trigonal ZrTa5C6 [P-3m1, No. 164], uniaxial strain ε = -1% along [11-20]; PET-OMat-S (machine-learned potential); volume: 11.4 Å³ per atom
vacancy-ordered double perovskite Cs2HfI6; PET-OMAD-S (machine-learned potential); volume: 42.2 Å³ per atom [experiment: volume = 43.46 Å³/atom (diffraction)]